First-principles data

NiSbTi [No. 129] by SevenNet-l3i5 (machine-learned potential) -> volume 16.6 A^3/atom [experimental value: NiSbTi (F-43m): volume 16.92 Å³/atom (diffraction)]
Ca2LaNbO6 [R3], at 16 GPa by optB88-vdW -> volume 13.0 A^3/atom
Be₂MgS₂Se [No. 9], +1.2% [001] uniaxial strain by HSE06 -> volume 17.9 A^3/atom
C₂TiV₂ [No. 166] by PET-OMAD-S (machine-learned potential) -> volume 10.3 A^3/atom
CdGaPt₂ [No. 123] by PET-OMAD-S (machine-learned potential) -> volume 15.6 A^3/atom
ClISb₂Se₂ [No. 12] by HSE06+D3(BJ) -> volume 28.9 A^3/atom
InPSn [No. 216] by PBEsol -> volume 26.3 A^3/atom
Lu2Ir3Ga [R-3m] by PBEsol -> volume 17.0 A^3/atom